First-principles data

r²SCAN run on TiRh₁₈Zn₁₀B₈ (P4/mbm, no. 127) finished: calculated bandgap = 0.00 eV
r2SCAN+rVV10 run on AlTeI (P2₁/c, no. 14), (1 1 1) surface plane finished: specific surface energy = 0.23 J/m^2
r2SCAN+rVV10 run on Sr₃Ca₂Bi₃ (P6₃/mcm, no. 193) finished: crystallographic density Dx = 5.71 g cm⁻³, formation energy with respect to competing phases = 14 meV per atom, E_coh per atom = 3.30 eV/atom, density of states at the Fermi level = 0.03 per eV per atom
the study of doping limits (r2SCAN+rVV10, against HSE06's band edges) run on Nd2NI3 (C2/m) finished: EC − EF at the n-type doping limit = -1.00 eV, p-type pinning energy relative to the VBM = 1.17 eV
HSE06 run on cubic lanthanum(III) oxide (Ia3̄, no. 206) finished: calculated bandgap = 4.93 eV [experiment: La2O3 (C-form, Ia-3): optical gap 5.6 eV (film, onset of strong absorption, UV absorption edge)]
r²SCAN run on Ba₂CdAs₂ (Cmc2₁, no. 36) finished: cell volume per atom = 32.9 Å³ per atom [experiment: volume 32.18 Å³/atom (150 K, diffraction)]
r²SCAN run on TiFeCoSi (F-43m) finished: total magnetic moment per atom = 0.00 Bohr magnetons per atom [experiment: saturation moment per atom 0.3108 μB (magnetometry)]
HSE06 run on Ba₁₇CdCr₁₂S₃₆ (P1, no. 1) finished: cell volume per atom = 23.7 Å³ per atom
NEVPT2 run on Cd4ZnSe5 (R3m) finished: Co²⁺ ⁴T_1(F) absorption band energy = 0.628 eV, Co²⁺ ⁴A_2 → ⁴T_1(P) transition energy = 2.24 eV
r2SCAN, against HSE06's band edges run on NaBaSn (Imm2, no. 44), interstitial nickel finished: donor ionization energy = 0.14 eV, depth of the deepest CTL from the closest band edge = 0.01 eV
r²SCAN run on B19 MoRh (Pmma), (111) surface finished: specific surface energy = 2.76 J/m^2
r²SCAN run on TiTaSi (Fddd) finished: cell volume per atom = 15.8 Å³ per atom
r2SCAN+U run on HfW4O12 (I4/mmm) finished: shear modulus G = 107 GPa, Young's modulus of elasticity = 267 GPa
HSE06 run on MnSn4Se5 (I4) finished: calculated bandgap = 0.84 eV
HSE06 run on Nd2O2S (P-3m1) (remark: 4f levels left out) finished: calculated smallest direct gap = 4.48 eV, calculated energy gap including spin-orbit interaction = 3.85 eV [experiment: band gap 4.28 eV (optical band gap)]
r²SCAN run on HfZr3 (P63/mmc), (11-21) surface finished: r2SCAN molecular adsorption energy of H₂O = -1.08 eV
r2SCAN+rVV10 run on AlSiCN (Pmn2₁, no. 31) finished: cell volume per atom = 10.4 Å³ per atom
r2SCANh run on Y₁₆Zn₇CrS₃₂ (P4̄3m, no. 215) (remark: the magnetic order is undecided) finished: total magnetic moment per atom = 0.07 Bohr magnetons per atom
r2SCAN+rVV10 run on Ag₈In₇RhTe₈Se₈ (C2, no. 5) finished: total magnetic moment per atom = 0.00 Bohr magnetons per atom
r²SCAN run on Mo₅B₃ (I4/mcm, no. 140), interstitial phosphorus (remark: with one B atom pushed out of its site, with the framework broken) finished: binding energy Eb of one inserted P atom = -2.79 eV
r²SCAN run on CeCuAsN (P4/nmm, no. 129) finished: shear modulus G = 44 GPa, Young's modulus of elasticity = 113 GPa
r²SCAN run on Mg3Ga (Pm-3m) finished: formation enthalpy = -0.08 eV/atom
the study of adsorption in HSE06+D4 (starting from r2SCAN+rVV10's structures) run on MgHg₂Te₃ (Cc, no. 9), (0 1 0) surface plane finished: ΔE_ads of O (HSE06-D4) = 1.42 eV, ΔE_ads of S (HSE06-D4) = 0.38 eV, HSE06-D4 adsorption energy of O relative to that of S = 1.038 eV
r2SCAN+rVV10 run on MgHgSn₂P₄ (I4̄, no. 82) finished: total magnetic moment per atom = 0.00 Bohr magnetons per atom